Computed values

r²SCAN run on tetragonal zinc aluminum selenide (ZnAl2Se4) (I-4) finished: volume = 24.2 Å³/atom [measured: volume 23.58 Å³/atom (diffraction)]
r²SCAN run on In2S3 (Ia-3) finished: electronic permittivity = 7.21 [measured: In2S3 (I41/amd): electronic permittivity 6.5]
r2SCAN+rVV10 run on orthorhombic As4Ge3Se4Si (Pnn2) finished: magnetic moment = 0.00 μB/atom
r2SCAN+rVV10 run on rhombohedral Cu2Li2P2Sr (R-3m) finished: density = 4.27 g/cm³, energy above competing phases = -15 meV/atom, cohesive energy = 3.72 eV/atom, states at Fermi level = 0.15 per eV per atom
a calculation of masses (PBEsol's bands fitted to HSE06's, without spin-orbit coupling) run on trigonal GeO6SbY (P312), carriers: electrons finished: least vertical distance from the electrons' band to the next, near its edge, in HSE06 = 2.71 eV
r²SCAN run on tetragonal BaSe2Tl (I-42m) finished: electronic permittivity = 8.37
r²SCAN run on orthorhombic CsN3·H2O (Pnma) finished: magnetic moment = 0.00 μB/atom
r²SCAN run on ZrBe (Cmcm) (remark: the magnetic order is undecided) finished: largest atomic moment = 0.23 μB, magnetisation = 0.21 T, size of the spin polarisation at Fermi level = 2 %, lead of parallel spins over the best other order = 0.0 meV per magnetic atom
r2SCAN+D4, averaged at 300 K run on triclinic BHg2O3 (P-1) finished: mean hole mass = 1.52 mₑ
r2SCAN+rVV10 run on tetragonal Bi4Br2O9Te2 (P4mm) finished: lowest optical vibration at Γ = -40 cm⁻¹, highest vibration at Γ, with the longitudinal shift = 771 cm⁻¹
linear response in PBEsol run on hexagonal Al3BeGe2Sc3 (P-62m) finished: electron-phonon coupling λ = 0.27
r²SCAN run on trigonal HNTi2 (P3m1) finished: computed band gap = 0.00 eV